Computed values

Formula	Space group	Case	experimental value	Theory	Remark	Result
B2 RhAl	-	-	-	DFT-PBE	doubtful	density of states N(E) averaged over approximately E_F ± 0.2 eV 0.291 states/eV per atom; average Fermi velocity 5.463 10⁵ m/s
Sr₂ZnN₂	I4/mmm	-	-	DFT-PBEsol	doubtful	harmonic average of the effective mass of holes over crystal directions 0.740 m_0
wolframite-type InTaO₄	-	constrained to the YTaO₄ lattice	-	DFT-PBEsol	doubtful	harmonic average of the effective mass of holes over crystal directions 3.215 m_0
Pd	-	-	bulk modulus 180.8 GPa (300 K)	EAM (force field)	-	bulk modulus K 195 GPa
NbCu₂Al	Fm3̄m	-	-	PET-OMAD-S (machine-learned potential)	-	V/N 13.8 Å³ per atom
LiF	-	at a pressure of 15 GPa	LiF (Fm-3m) at ambient pressure: band gap 14.2 eV	PBE0	-	theoretical energy band gap 13.90 eV
NbRuPtCu	P4mm	-	-	PET-MAD-S 1.6 (machine-learned potential)	-	polycrystalline shear modulus in the Voigt-Reuss-Hill approximation 45.52 GPa; Hill Young's modulus E_H 127.3 GPa; elastic modulus C11 263.6 GPa; elastic modulus C12 258.4 GPa; elastic modulus C13 127.6 GPa; elastic modulus C33 331.3 GPa
Hf₂TiSi₃	P3̄m1	-	-	PET-MAD-S 1.6 (machine-learned potential)	-	softest optical mode frequency at q = 0 (negative if unstable) 109.3 cm⁻¹